{"formula": "Pd2ZrSn intermetallic", "sg": "Fm-3m", "xc": "HSE06+D3", "formation energy per atom [eV atom⁻¹]": -0.99}
{"formula": "B11 ZrAg", "sg": "P4/nmm", "lab value": "volume 19.85 Å³/atom (diffraction)", "xc": "PBE", "cell volume per atom [Å³/atom]": 20.3}